Calculated properties

We ran PBEsol on Sn2GeSiO8 (space group Pmmm) and found that its volume is 10.5 Å³/atom.
When a neutral Sb vacancy in Li2PtSb (space group F-43m) (32-atom cell, from the pure elements) is calculated with SevenNet-0 (machine-learned potential), the formation energy is 0.97 eV.
We ran LDA on a gamma-CuTi-type TiAg(110) slab (film 4.1 angstroms in thickness) and found that its work function is 4.20 eV.
In the lab, V2O5 (Pmmn) shows a formation enthalpy of -2.298 eV/atom (298 K). When α-divanadium pentoxide is calculated with PBE (remark: doubtful: it includes the strain energy of another functional's geometry), the formation energy is -2.29 eV/atom.
When Br1 P1 Ti2 (space group P-6m2) is calculated with PBE, the bulk modulus is 82 GPa.
We ran PBEsol on an atomically thin sheet of Mo1 Se1 Te1 (space group R3m) (1-layer-thick film) (remark: doubtful) and found that its ionization energy is 5.53 eV.
We ran LDA on Ge2 Si3 Sn1 (space group P3m1) ((0001) biaxial strain ε_∥ = +1%, ordered-cell indexing) and found that its computed gap between filled and empty levels is 0.026 eV.
When a sheet of P (under +0.8% of biaxial strain in its plane) is calculated with PBE+D3, the ionization energy is 5.06 eV.
We ran MACE-MPA-0+D3(BJ) (machine-learned potential) on Ge2 N4 Si1 (space group P21/m) and found that its formation energy is -0.56 eV/atom.
In the lab, bulk Cu2GeSe3 (Cc) shows a band gap of 0.81 eV (300 K, optical absorption edge). We ran r2SCAN+D3(BJ)-ATM on the (010) surface of Cu2GeSe3 (space group Cc) (17.9 Å film) and found that its computed band gap is 0.26 eV.
In the lab, Be1 Si1 Zr1 (P63/mmc) shows a = 3.722, c = 7.232 Å (B8_2) and a density of 4.95 g/cm³ (filled NiAs type, X-ray diffraction). When Be1 Si1 Zr1 (space group P63/mmc) is calculated with PBEsol, the lattice constant a is 3.714 Å, the lattice constant c is 7.160 Å, the density is 4.981 g/cm³, the mean distance to the nearest neighbour is 2.361 Å and the shortest distance between two atoms is 2.145 Å.
We ran PET-OMat-S+D3(BJ) (machine-learned potential) on Pb_Li in ferroelectric lithium metatantalate (1/8 substitution) and found that its substitution energy is 4.17 eV.